Relaxed structures from a DFT study of interstitial Pd in GeAsSe (Pnna)

They can include metastable forms and reference structures, such as a clean host or a free molecule. Learned potentials proposed many of the starting structures, and made any amorphous part.

A periodic cell (As16Ge16PdSe16), relaxed in HSE06:
49
Lattice="10.1717 0 0 0 10.1885 0 0 0 11.9088" pbc="T T T"
Se 2.212 1.557 1.304
Se 7.228 1.581 1.266
Se 0.461 8.524 1.265
Se 5.457 8.558 1.256
As 9.854 4.151 1.531
As 3.014 5.894 1.546
As 8.107 5.858 1.5
As 4.751 4.178 1.555
Ge 6.374 10.14 2.733
Ge 1.339 10.126 2.764
Ge 3.635 2.506 2.95
Ge 8.688 2.491 2.894
Ge 4.095 7.594 2.939
Ge 9.173 7.571 2.876
Ge 1.321 5.052 3.133
Ge 6.423 5.057 3.131
As 9.745 0.797 4.307
As 8.043 9.216 4.284
As 4.726 0.826 4.354
As 2.987 9.258 4.365
Se 7.34 3.444 4.603
Se 2.246 3.475 4.605
Se 0.394 6.665 4.575
Se 5.539 6.686 4.586
Pd 8.94 1.905 6.342
Se 10.14 3.846 7.25
Se 4.666 3.578 7.311
Se 2.903 6.788 7.33
Se 8.014 6.791 7.311
As 5.435 9.329 7.545
As 7.172 0.919 7.637
As 2.129 0.983 7.564
As 0.373 9.438 7.556
Ge 3.79 5.181 8.802
Ge 8.914 5.189 8.775
Ge 6.059 2.623 8.975
Ge 1.095 2.673 9.008
Ge 1.469 7.741 8.972
Ge 6.595 7.715 8.975
Ge 3.784 0.065 9.141
Ge 8.878 0.076 9.169
As 7.229 4.282 10.342
As 5.503 6.019 10.351
As 0.373 6.069 10.391
As 2.136 4.359 10.452
Se 4.635 1.69 10.625
Se 9.701 1.794 10.554
Se 8.006 8.647 10.643
Se 2.896 8.669 10.626

A periodic cell (As16Ge16PdSe16, charge +2), relaxed in DD-RSH-CAM:
49
Lattice="10.1717 0 0 0 10.1885 0 0 0 11.9088" pbc="T T T"
Pd 1.427 6.188 0.197
Se 7.171 1.54 1.238
Se 0.387 8.296 1.222
Se 5.403 8.476 1.244
Se 2.184 1.41 1.303
As 8.058 5.745 1.523
As 4.653 4.043 1.594
As 9.864 4.101 1.608
As 2.939 5.734 1.989
Ge 1.345 9.941 2.739
Ge 6.326 10.089 2.702
Ge 8.674 2.359 2.887
Ge 3.53 2.365 3.008
Ge 9.091 7.424 2.955
Ge 4.141 7.581 3.023
Ge 6.391 4.901 3.141
Ge 1.157 4.873 3.435
As 9.784 0.661 4.264
As 7.987 9.16 4.274
As 4.715 0.743 4.398
As 2.967 9.18 4.429
Se 7.306 3.305 4.598
Se 5.56 6.564 4.597
Se 0.278 6.609 4.726
Se 2.148 3.229 4.756
Se 3.005 6.83 7.137
Se 7.875 6.71 7.232
Se 9.831 3.508 7.325
Se 4.668 3.562 7.35
As 0.431 9.603 7.429
As 7.238 1.01 7.585
As 2.225 1.103 7.603
As 5.533 9.418 7.565
Ge 8.709 5.078 8.659
Ge 3.904 5.316 8.7
Ge 1.569 7.883 8.698
Ge 6.069 2.62 9.031
Ge 6.626 7.738 8.969
Ge 8.932 0.132 9.143
Ge 1.014 2.645 9.088
Ge 3.853 0.084 9.162
As 0.317 6.209 9.931
As 2.071 4.599 10.214
As 7.17 4.328 10.41
As 5.481 6.104 10.395
Se 2.886 8.611 10.525
Se 8.145 8.616 10.565
Se 4.678 1.661 10.691
Se 9.762 1.703 10.712

A periodic cell (As16Ge16PdSe16, charge +1, net moment 1 μB), relaxed in DD-RSH-CAM:
49
Lattice="10.1717 0 0 0 10.1885 0 0 0 11.9088" pbc="T T T"
Pd 1.368 6.241 0.237
Se 2.186 1.464 1.347
Se 7.211 1.542 1.269
Se 0.337 8.435 1.273
Se 5.421 8.486 1.293
As 4.689 4.072 1.646
As 9.881 4.138 1.622
As 8.077 5.789 1.555
As 2.996 5.778 1.956
Ge 6.344 10.108 2.74
Ge 1.318 10.014 2.79
Ge 8.691 2.403 2.918
Ge 3.552 2.401 3.046
Ge 9.102 7.491 2.977
Ge 4.15 7.585 3.07
Ge 6.414 4.952 3.181
Ge 1.221 4.928 3.41
As 9.77 0.719 4.336
As 7.993 9.198 4.336
As 4.719 0.756 4.422
As 2.959 9.206 4.446
Se 7.316 3.342 4.626
Se 0.307 6.641 4.72
Se 5.594 6.605 4.652
Se 2.147 3.266 4.766
Se 3.018 6.784 7.132
Se 9.767 3.458 7.246
Se 7.864 6.707 7.208
Se 4.699 3.524 7.323
As 0.418 9.527 7.405
As 2.212 1.03 7.527
As 5.513 9.396 7.542
As 7.23 0.976 7.564
Ge 8.729 5.06 8.61
Ge 3.849 5.23 8.698
Ge 1.542 7.795 8.68
Ge 6.597 7.711 8.947
Ge 1.025 2.629 8.966
Ge 6.075 2.587 9.018
Ge 3.82 0.058 9.131
Ge 8.931 0.086 9.109
As 0.3 6.14 9.94
As 2.059 4.482 10.234
As 7.183 4.31 10.37
As 5.462 6.056 10.357
Se 2.855 8.582 10.495
Se 8.093 8.61 10.548
Se 9.809 1.671 10.626
Se 4.671 1.623 10.667

A periodic cell (As16Ge16PdSe16), relaxed in DD-RSH-CAM:
49
Lattice="10.1717 0 0 0 10.1885 0 0 0 11.9088" pbc="T T T"
Se 2.212 1.558 1.301
Se 7.228 1.582 1.266
Se 0.465 8.519 1.26
Se 5.459 8.557 1.256
As 9.856 4.148 1.526
As 4.751 4.175 1.546
As 3.014 5.894 1.54
As 8.108 5.859 1.493
Ge 6.375 10.14 2.734
Ge 1.339 10.123 2.76
Ge 8.688 2.49 2.897
Ge 4.096 7.594 2.94
Ge 9.178 7.571 2.874
Ge 3.631 2.507 2.95
Ge 1.321 5.052 3.134
Ge 6.42 5.06 3.127
As 9.752 0.793 4.311
As 8.044 9.215 4.29
As 4.724 0.825 4.359
As 2.983 9.256 4.372
Se 2.245 3.477 4.609
Se 7.336 3.45 4.599
Se 0.395 6.665 4.578
Se 5.539 6.686 4.589
Pd 8.94 1.909 6.341
Se 4.666 3.577 7.31
Se 10.139 3.853 7.252
Se 2.904 6.785 7.327
Se 8.014 6.791 7.309
As 5.433 9.328 7.543
As 7.167 0.92 7.627
As 2.132 0.986 7.558
As 0.378 9.436 7.555
Ge 3.79 5.181 8.801
Ge 8.916 5.192 8.777
Ge 6.057 2.623 8.976
Ge 1.093 2.676 9.006
Ge 1.473 7.737 8.973
Ge 6.596 7.713 8.974
Ge 3.782 0.064 9.143
Ge 8.874 0.077 9.165
As 7.23 4.281 10.349
As 5.502 6.02 10.358
As 0.372 6.071 10.403
As 2.136 4.36 10.459
Se 4.632 1.691 10.627
Se 9.699 1.793 10.553
Se 8.008 8.648 10.641
Se 2.896 8.667 10.629

A periodic cell (As16Ge16PdSe16), relaxed in HSE06:
49
Lattice="10.1717 0 0 0 10.1885 0 0 0 11.9088" pbc="T T T"
Pd 1.221 6.973 0.385
Se 5.509 8.637 1.335
Se 0.043 8.928 1.289
Se 2.142 1.687 1.384
Se 7.248 1.678 1.383
As 4.729 4.224 1.608
As 9.82 4.297 1.623
As 8.069 6.001 1.574
As 3.002 5.965 1.681
Ge 1.233 0.083 2.845
Ge 6.356 0.061 2.839
Ge 3.572 2.603 3.04
Ge 8.689 2.614 3.028
Ge 4.105 7.691 2.989
Ge 9.07 7.727 3.003
Ge 6.393 5.143 3.18
Ge 1.293 5.15 3.236
As 4.654 0.896 4.417
As 2.918 9.322 4.375
As 9.753 0.941 4.469
As 7.989 9.376 4.466
Se 0.431 6.864 4.596
Se 2.179 3.548 4.716
Se 7.276 3.566 4.678
Se 5.512 6.76 4.651
Se 4.743 3.46 7.236
Se 9.724 3.457 7.242
Se 2.929 6.658 7.171
Se 7.989 6.677 7.273
As 2.109 0.838 7.458
As 7.21 0.89 7.519
As 0.356 9.289 7.463
As 5.469 9.331 7.481
Ge 8.827 5.042 8.736
Ge 3.797 5.061 8.667
Ge 1.498 7.596 8.807
Ge 1.009 2.504 8.865
Ge 6.546 7.64 8.892
Ge 6.088 2.528 8.957
Ge 3.768 10.165 9.069
Ge 8.872 10.163 9.085
As 2.116 4.192 10.248
As 0.42 5.926 10.226
As 5.412 5.978 10.285
As 7.144 4.252 10.357
Se 9.777 1.586 10.546
Se 2.869 8.516 10.515
Se 4.621 1.59 10.567
Se 7.93 8.595 10.559

A periodic cell (As16Ge16PdSe16), relaxed in DD-RSH-CAM:
49
Lattice="10.1717 0 0 0 10.1885 0 0 0 11.9088" pbc="T T T"
Pd 1.223 6.981 0.385
Se 5.511 8.635 1.334
Se 0.042 8.938 1.291
Se 2.141 1.689 1.385
Se 7.245 1.677 1.385
As 4.735 4.218 1.608
As 9.818 4.287 1.623
As 8.07 5.999 1.571
As 3.01 5.959 1.666
Ge 1.229 0.087 2.848
Ge 6.355 0.059 2.842
Ge 3.572 2.6 3.044
Ge 8.685 2.611 3.033
Ge 4.105 7.687 2.986
Ge 9.074 7.73 2.999
Ge 1.298 5.149 3.23
Ge 6.395 5.143 3.184
As 4.652 0.89 4.428
As 2.913 9.316 4.379
As 9.752 0.941 4.482
As 7.988 9.371 4.475
Se 0.434 6.862 4.593
Se 2.179 3.552 4.718
Se 7.278 3.568 4.685
Se 5.512 6.761 4.653
Se 4.741 3.461 7.234
Se 9.722 3.453 7.236
Se 2.926 6.656 7.169
Se 7.987 6.677 7.266
As 2.109 0.843 7.452
As 7.211 0.894 7.512
As 0.356 9.289 7.459
As 5.471 9.331 7.472
Ge 8.827 5.042 8.729
Ge 3.796 5.061 8.668
Ge 1.499 7.596 8.808
Ge 1.005 2.506 8.866
Ge 6.548 7.64 8.89
Ge 6.086 2.53 8.958
Ge 3.771 10.169 9.063
Ge 8.871 10.163 9.085
As 0.412 5.926 10.228
As 2.114 4.193 10.255
As 5.411 5.98 10.29
As 7.146 4.254 10.361
Se 9.775 1.586 10.548
Se 2.878 8.52 10.508
Se 4.62 1.591 10.569
Se 7.931 8.595 10.56

A periodic cell (As16Ge16PdSe16, charge +1, net moment 1 μB), relaxed in r2SCAN+rVV10:
49
Lattice="10.1717 0 0 0 10.1885 0 0 0 11.9088" pbc="T T T"
Se 7.192 1.647 1.218
Se 2.298 1.574 1.252
Se 0.401 8.542 1.251
Se 5.507 8.611 1.329
As 9.821 4.335 1.464
As 8.033 6.013 1.542
As 4.734 4.219 1.591
As 3.005 5.955 1.563
Ge 1.462 10.097 2.66
Ge 6.36 0.08 2.785
Ge 8.68 2.645 2.776
Ge 3.615 2.551 2.993
Ge 4.11 7.631 2.986
Ge 9.154 7.678 2.978
Ge 1.285 5.135 3.155
Ge 6.401 5.11 3.18
As 9.911 0.987 4.055
As 4.71 0.891 4.434
As 2.979 9.293 4.4
As 8.119 9.495 4.352
Se 2.143 3.485 4.615
Se 7.382 3.476 4.598
Se 0.376 6.717 4.658
Se 5.52 6.712 4.669
Pd 8.783 1.203 6.193
Se 9.834 3.374 7.222
Se 2.897 6.637 7.199
Se 4.714 3.415 7.281
Se 7.928 6.593 7.261
As 2.123 0.81 7.52
As 0.289 9.318 7.51
As 5.458 9.226 7.559
As 7.163 0.769 7.896
Ge 8.812 4.962 8.716
Ge 3.779 5.055 8.71
Ge 1.432 7.56 8.838
Ge 1.053 2.452 8.987
Ge 6.573 7.553 8.974
Ge 6 2.542 9.081
Ge 3.749 10.09 9.138
Ge 8.937 10.051 9.324
As 2.104 4.208 10.331
As 0.324 5.896 10.264
As 7.158 4.217 10.425
As 5.398 5.931 10.364
Se 2.83 8.463 10.564
Se 4.588 1.508 10.672
Se 9.818 1.563 10.693
Se 7.992 8.409 10.704
